Crystal	Symmetry	Case	lab value	Theory	Remark	Result
orthorhombic scandium(III) sulfide	Fddd, orthorhombic	under 0.5 GPa	Sc2S3 (Fddd) at ambient pressure: band gap = 2.78 eV	HSE06	-	calculated energy band gap 1.97 eV
AgZnNbO4	I-4	-	-	CHGNet 0.3.0 (machine-learned potential)	-	atomic volume 17.3 Å^3/atom
In3BP4	Amm2	-	-	SCAN+rVV10	-	atomic volume 21.6 Å^3/atom
palmierite-type K2Mo2O8Pb	-	-	-	revTPSS	doubtful: it includes the strain energy of another functional's geometry	formation energy per atom -1.89 eV per atom
NbRu5CoAl5	I-4m2	-	-	r2SCAN+rVV10	-	atomic volume 13.3 Å^3/atom
monoclinic In4PbPd6Sn	C2/m, monoclinic	-	-	PET-OMat-S (machine-learned potential)	without LO-TO splitting	highest phonon wavenumber at q = 0 (without LO–TO splitting) 163 1/cm
tetragonal BaNPt	P42/mmc, tetragonal	under +6.75% shear between [100] and [001]	-	r²SCAN	-	electronic density of states near the Fermi level (within about 0.2 eV) 0.285 states/eV per atom; ΔE vs. the undeformed cell 9.934 meV atom⁻¹; stress in shear 2.244 GPa
monoclinic ordered Ga0.6Al0.4As0.8Sb0.2	Cm, monoclinic	-	-	r²SCAN	-	density 4.742 g/cm3; mean nearest-neighbour (NN) spacing 2.473 angstrom; a 13.53 angstrom; cell parameter along the b axis 4.081 angstrom; c 9.985 angstrom; lattice parameter β (conventional cell) 119.6 deg
TiNi2	Immm	-	-	SevenNet-l3i5 (machine-learned potential)	doubtful: it relaxed to a cell whose proportions differ from the given one's by over 8%	arithmetic mean of the Voigt and Reuss shear moduli 49.44 GPa; E_Hill 137.3 GPa; Poisson's ratio (Voigt–Reuss–Hill average) 0.388
rhombohedral Al8CaY3	R3m, rhombohedral	-3% biaxial strain in (0001), no Poisson relaxation	-	r2SCAN+rVV10	-	electronic density of states near the Fermi level (within about 0.4 eV) 0.490 states/eV per atom
monoclinic copper germanium sulfide	-	-1% (100) biaxial strain	-	r²SCAN	-	atomic volume 18.0 Å^3/atom
TaS2	R-3m	-	-	MGGAC	-	R(589 nm) 35.72 %; refractive index at 589 nm 2.082; Im(ñ) at 589 nm 1.859; refractive index at 193 nm 2.739; Im(ñ) at 193 nm 1.689
tetragonal Al2FeIr2PdTi2	P-4m2, tetragonal	-	-	PBEsol	-	frequency of the lowest Γ-point optical mode (negative values denote imaginary frequencies) 97.86 1/cm
Nb2MoWS8	Pmm2	-	-	r2SCAN+D3(BJ)	-	formation energy per atom -1.15 eV per atom
Mg2PdO3	Immm	-	-	PBEsol+DMFT	-	max. long-lived d moment (PM state) 1.621 μ_B; largest equal-time local magnetic moment of any d shell 1.711 μ_B
tetragonal C4CoLiO4	I-4m2, tetragonal	-	-	HSE06	-	calculated energy band gap 4.48 eV
orthorhombic NiPd	Cmcm, orthorhombic	spins antiparallel between neighbouring (001) planes	-	r²SCAN	-	atomic volume 13.2 Å^3/atom
rhombohedral Ir3Ni	R-3m, rhombohedral	-	-	MACE-MPA-0 (machine-learned potential)	-	elastic constant C44 144.4 GPa; Poisson's ratio (Voigt–Reuss–Hill average) 0.287; longitudinal sound velocity v_l (polycrystalline) 5.441 km/s; v_t (polycrystal) 2.971 km/s; Debye temperature from elastic constants 412.1 K
trigonal Cl6NaTi2	P-31m, trigonal	-	-	PBEsol	doubtful: it relaxed to a cell whose proportions differ from the given one's by over 8%	arithmetic mean of the Voigt and Reuss shear moduli 12.61 GPa; E_Hill 32.48 GPa; elastic constant C11 57.53 GPa; elastic constant C12 21.36 GPa; elastic constant C13 16.38 GPa; elastic constant C33 26.27 GPa
orthorhombic Al3S4	Cmmm, orthorhombic	-	-	PBEsol	-	calculated energy band gap 0.00 eV
alpha-lead(II) oxide	P4/nmm, tetragonal	-1% axial strain in the [100] direction	unstrained PbO (P4/nmm): volume = 19.83 Å³/atom (295 K, diffraction)	LDA	-	atomic volume 19.0 Å^3/atom
hexagonal S2Se2VZr	P-6m2, hexagonal	-	-	HSE06	-	magnetization M 0.18 μ_B/atom
Hf2TiRu	P4/mmm	-0.75% biaxial strain in the (001) plane	-	r²SCAN	-	electronic density of states near the Fermi level (within about 0.2 eV) 1.141 states/eV per atom; mean Fermi velocity ⟨v_F⟩ 3.093 10⁵ m/s; ΔE vs. the undeformed cell 1.996 meV atom⁻¹; average in-plane normal stress (+ tensile, − compressive) -1.998 GPa
tetragonal N5OV6	I4/mmm, tetragonal	-	-	HSE06	doubtful: it includes the strain energy of another functional's geometry	formation energy per atom -0.84 eV per atom
monoclinic calcium pyroniobate	C2/m, monoclinic	-	Ca2Nb2O7 (phase not stated): band gap = 4.3 eV (powder)	PBEsol	-	calculated energy band gap 4.04 eV
orthorhombic La3Ni2Sn7	Cmmm, orthorhombic	-	-	r²SCAN	-	a 4.621 angstrom; cell parameter along the b axis 27.78 angstrom; c 4.635 angstrom; density 7.618 g/cm3; mean nearest-neighbour (NN) spacing 2.797 angstrom; min. La–1NN distance 3.273 angstrom
cubic CoInSn	F-43m, cubic	-	-	PBEsol	-	bulk modulus 107 GPa
tetragonal NNbZr	P4/nmm, tetragonal	-	-	r²SCAN	-	bulk modulus 208 GPa
rhombohedral Cu3Rh2	R-3m, rhombohedral	-	-	PET-OMat-S (machine-learned potential)	-	atomic volume 12.9 Å^3/atom
hexagonal CoPd5	P-6m2, hexagonal	+1.6% (0001) biaxial strain	-	PBEsol	doubtful	magneto-crystalline anisotropy energy per atom (positive values indicate an easy axis) 0.093 meV atom⁻¹; magnetocrystalline anisotropy energy per unit volume (positive values favor an easy axis) 1.040 MJ/m³; orbital contribution to the magnetic moment of the most magnetic element 0.114 μ_B
hexagonal cadmium telluride	-	-1.6% (10-10) biaxial strain	unstrained CdTe (F-43m): volume = 34.01 Å³/atom (diffraction)	bond-order (force field)	-	atomic volume 33.5 Å^3/atom
monoclinic C2CrN2Ni5	Cm, monoclinic	under 3 GPa	-	r²SCAN	-	distance from N to its farthest first-shell neighbor 2.053 angstrom; change in cell volume -1.196 %